* PdTi$_2$S$_4$ (Cm): DFT (r2SCAN) mean atomic volume 19.0 Å³/atom
* AgSeS2 (C2), no spin: DFT (PBE) mean atomic volume 26.3 Å³/atom
* Na$_3$VCl$_6$ (P2$_1$/c): DFT (r2SCAN) mean atomic volume 22.5 Å³/atom
* dimanganese phosphide (Mn$_2$P) (P4/nmm): DFT (r2SCAN) mean atomic volume 12.7 Å³/atom [experiment: Mn2P (P-62m): volume 12.26 Å³/atom (diffraction)]
* Sc$_2$RhAl$_3$ (P6$_3$/mmc): DFT (r2SCAN) mean atomic volume 17.1 Å³/atom
* AgIrF6 (P42/mcm): DFT (r2SCAN) mean atomic volume 13.9 Å³/atom
* delafossite NdCuO$_2$: DFT (r2SCAN) mean atomic volume 17.2 Å³/atom [experiment: volume 16.99 Å³/atom (diffraction)]
* AgIn$_5$Se$_8$ (P$\bar{4}$2m): DFT (r2SCAN) mean atomic volume 29.1 Å³/atom [experiment: volume 27.86 Å³/atom (diffraction)]
* dicalcium ferrite (Ca$_2$Fe$_2$O$_5$) (Pmn2$_1$): r²SCAN+U mean atomic volume 12.9 Å³/atom [experiment: Ca2Fe2O5 (Pnma): volume 12.46 Å³/atom (diffraction)]
* Tl2Cd3Se4 (C222), no spin: r²SCAN+rVV10 mean atomic volume 28.2 Å³/atom
* Y2MgS4 (Cmc21): DFT (r2SCAN) mean atomic volume 21.6 Å³/atom
* LaZnBiO (P4/nmm): DFT (PBE) mean atomic volume 22.8 Å³/atom
* V$_2$Ni$_3$Si (P6$_3$/mmc): DFT (r2SCAN) mean atomic volume 11.7 Å³/atom
* Sr$_2$CuTiO$_5$ (P4mm): r²SCAN+U mean atomic volume 13.2 Å³/atom
* Fr$_2$MnTeO$_6$ (P$\bar{6}$m2): r²SCAN+U mean atomic volume 19.5 Å³/atom
* LaNi$_2$ (P6/mmm): DFT (PBE) mean atomic volume 19.4 Å³/atom [experiment: LaNi2 (Fd-3m): volume 16.56 Å³/atom (diffraction)]